CsNiAsO$_4$ [Pna2$_1$] / PBE+U / lattice constant a 10.02 Å / lattice constant b 9.582 Å / lattice constant c 5.368 Å
rubidium iron manganese oxide (Rb$_5$Fe$_2$MnO$_6$) [I-42d] / PBE+U / lattice constant a 8.809 Å / lattice constant c 15.16 Å
Cu-Al compound CuAl$_3$ [I4/mmm] / DFT-PBEsol / lattice constant a 3.897 Å / lattice constant c 7.794 Å / density 4.054 g/cm³ / mean distance to the nearest neighbour 2.756 Å
Cu-Pd-Au-Sn compound CuPd$_2$AuSn$_2$ [P-3m1], under 10 GPa pressure / DFT-r2SCAN / lattice constant a 4.528 Å / lattice constant c 5.421 Å / density 12.26 g/cm³ / mean distance to the nearest neighbour 2.655 Å / shortest distance from Sn to its first shell of neighbours 2.627 Å / longest distance from Sn to its first shell of neighbours 3.017 Å
ruthenium cobalt nickel silicide (RuCo$_2$NiSi$_8$) [C2/m], biaxially strained by -0.5% in the (010) plane / DFT-PBE / lattice constant a 12.79 Å / lattice constant b 3.844 Å / lattice constant c 6.650 Å / density 5.176 g/cm³ / mean distance to the nearest neighbour 2.321 Å / shortest distance from Ru to its first shell of neighbours 2.417 Å
LiNbO3-type TiFeO$_3$ / DFT-PBEsol / lattice constant a 5.038 Å / lattice constant c 13.79 Å / density 4.985 g/cm³ / mean distance to the nearest neighbour 1.921 Å [experiment: a = 5.124, c = 13.747 Å (LiNbO3-type, hexagonal setting, synchrotron powder XRD), density = 4.9 g/cm³ (wangdaodeite (LiNbO3 type))]
terbium yttrium iron germanide (TbY$_2$FeGe$_2$) [Pnma] / DFT-PBE / lattice constant a 11.56 Å / lattice constant b 4.158 Å / lattice constant c 11.24 Å
Hf3Mo2WC3N3 [P31m], +1% biaxial strain in the (0001) plane / DFT-PBEsol / lattice constant a 5.196 Å / lattice constant c 5.719 Å / density 12.29 g/cm³ / mean distance to the nearest neighbour 2.207 Å / shortest distance from W to its first shell of neighbours 2.162 Å / longest distance from W to its first shell of neighbours 2.190 Å
niobium zirconium vanadium silicide (NbZrV$_2$Si$_4$) [Pmm2], under 4 GPa pressure / DFT-r2SCAN / lattice constant a 3.533 Å / lattice constant b 7.140 Å / lattice constant c 4.683 Å / density 5.600 g/cm³ / mean distance to the nearest neighbour 2.499 Å / shortest distance from Si to its first shell of neighbours 2.424 Å
NaTiSi$_2$O$_6$ pyroxene [C2/c], under uniaxial strain of +1.5% in the [100] direction / DFT-PBE / lattice constant a 10.08 Å / lattice constant b 8.778 Å / lattice constant c 5.318 Å / density 3.285 g/cm³ / mean distance to the nearest neighbour 1.748 Å / shortest distance from Ti to its first shell of neighbours 1.996 Å [experiment: NaTiSi2O6 (C2/c): a = 9.692, b = 8.874, c = 5.301 Å (single crystal, single-crystal X-ray diffraction, on the paper's own axes)]
Fe-Mo compound Fe$_5$Mo$_3$ [Im-3m] / DFT-PBE / lattice constant a 5.936 Å / density 9.002 g/cm³ / mean distance to the nearest neighbour 2.571 Å / shortest distance from Mo to its first shell of neighbours 2.571 Å / longest distance from Mo to its first shell of neighbours 2.571 Å
Mg$_2$SnSiO$_6$ [R3] / DFT-PBEsol / lattice constant a 5.043 Å / lattice constant c 13.62 Å / density 4.838 g/cm³ / mean distance to the nearest neighbour 1.882 Å / shortest distance from Sn to its first shell of neighbours 2.023 Å / longest distance from Sn to its first shell of neighbours 2.123 Å
lead zirconium titanium oxide (Pb$_2$ZrTiO$_6$) [Pmm2], biaxially strained by -1.6% in the (001) plane / DFT-PBEsol / lattice constant a 3.948 Å / lattice constant b 7.814 Å / lattice constant c 4.395 Å / density 7.956 g/cm³ / mean distance to the nearest neighbour 2.027 Å / shortest distance from Pb to its first shell of neighbours 2.474 Å
Ti7TaSiC3 [Cm] / DFT-PBE / lattice constant a 10.84 Å / lattice constant b 6.141 Å / lattice constant c 6.288 Å / density 5.402 g/cm³ / mean distance to the nearest neighbour 2.138 Å / β of the conventional cell 121.6 °
fcc Al / DFT-PBEsol / lattice constant a 4.016 Å / density 2.768 g/cm³ / mean distance to the nearest neighbour 2.839 Å [experiment: a = 4.05 Å, density = 2.7 g/cm³ (fcc)]
In$_4$N$_2$PAs [Pm] / DFT-PBEsol / lattice constant a 6.475 Å / lattice constant b 3.827 Å / lattice constant c 6.678 Å / density 5.952 g/cm³ / mean distance to the nearest neighbour 2.277 Å / β of the conventional cell 90.10 °
Ba-Sn compound Ba$_3$Sn$_2$ [P4$_3$2$_1$2], under uniaxial strain of +1% in the [001] direction / DFT-r2SCAN / lattice constant a 6.648 Å / lattice constant c 18.24 Å / density 5.350 g/cm³ / mean distance to the nearest neighbour 3.336 Å / shortest distance from Ba to its first shell of neighbours 3.530 Å / longest distance from Ba to its first shell of neighbours 4.660 Å
ordered Nb$_{0.5}$Ta$_{0.5}$Si [Pmm2], under uniaxial strain of -1% in the [001] direction / DFT-PBEsol / lattice constant a 3.248 Å / lattice constant b 3.986 Å / lattice constant c 4.809 Å / density 8.803 g/cm³ / mean distance to the nearest neighbour 2.646 Å / shortest distance from Ta to its first shell of neighbours 2.645 Å
W$_3$MoSe$_6$Te$_2$ [Pmm2] / PBE+D3(BJ) / lattice constant a 3.337 Å / lattice constant b 13.11 Å / lattice constant c 5.764 Å / density 9.069 g/cm³ / mean distance to the nearest neighbour 2.565 Å
ordered Ta$_{0.5}$Nb$_{0.5}$N [Pmm2], biaxially strained by +3% in the (001) plane / DFT-PBEsol / lattice constant a 2.951 Å / lattice constant b 3.019 Å / lattice constant c 4.995 Å / density 11.27 g/cm³ / mean distance to the nearest neighbour 2.227 Å / shortest distance from Ta to its first shell of neighbours 2.212 Å
rhombohedral AgBiSe$_2$, biaxially strained by +0.8% in the (10-10) plane / DFT-PBE / lattice constant a 4.180 Å / lattice constant c 20.00 Å / density 7.756 g/cm³ / mean distance to the nearest neighbour 2.901 Å / shortest distance from Se to its first shell of neighbours 2.873 Å / longest distance from Se to its first shell of neighbours 2.990 Å [experiment: unstrained AgBiSe2 (P-3m1): density = 7.95 g/cm³ (300 K, X-ray density); unstrained AgBiSe2 (R-3m): a = 4.165, c = 19.793 Å (diffraction)]
CaBrCl [P2/m], biaxially strained by -2.4% in the (001) plane / DFT-PBEsol / lattice constant a 6.369 Å / lattice constant b 4.121 Å / lattice constant c 6.739 Å / density 2.926 g/cm³ / mean distance to the nearest neighbour 2.761 Å / shortest distance from Br to its first shell of neighbours 2.841 Å
MgPbO2 [P4/nmm], -0.8% uniaxial strain along [001] / DFT-PBEsol / lattice constant a 3.980 Å / lattice constant c 9.031 Å / density 6.117 g/cm³ / mean distance to the nearest neighbour 2.155 Å / shortest distance from Mg to its first shell of neighbours 1.991 Å / longest distance from Mg to its first shell of neighbours 1.991 Å
NbSiC$_2$ [P3m1] / DFT-PBEsol / lattice constant a 3.204 Å / lattice constant c 21.73 Å / density 4.985 g/cm³ / mean distance to the nearest neighbour 1.963 Å / shortest distance from C to its first shell of neighbours 1.893 Å / longest distance from C to its first shell of neighbours 2.163 Å